First-principles data

ZrTiGeO6 (space group P321, trigonal) by PBEsol → bulk modulus 208 GPa
MgGa2Te2Se2 (space group C2) by r²SCAN+rVV10 → bulk modulus 36 GPa
L21 Pd2HfAl by r2SCAN → bulk modulus 169 GPa
TaVC2 (space group R-3m) by r2SCAN → bulk modulus 289 GPa
CdBe3Se4 (space group I-42m, tetragonal) by r²SCAN+rVV10 → bulk modulus 73 GPa
TiSb2 (titanium diantimonide) (space group Pnnm, orthorhombic) by r²SCAN+rVV10 → bulk modulus 90 GPa; vs experiment: TiSb2 (CuAl2-type, I4/mcm): bulk modulus 91 GPa (resonant ultrasound spectroscopy)
Ni16Ge15Te (space group Pm, monoclinic) by r2SCAN → bulk modulus 139 GPa
VO (vanadium monoxide) (space group C2/m, monoclinic) by r²SCAN+U → bulk modulus 172 GPa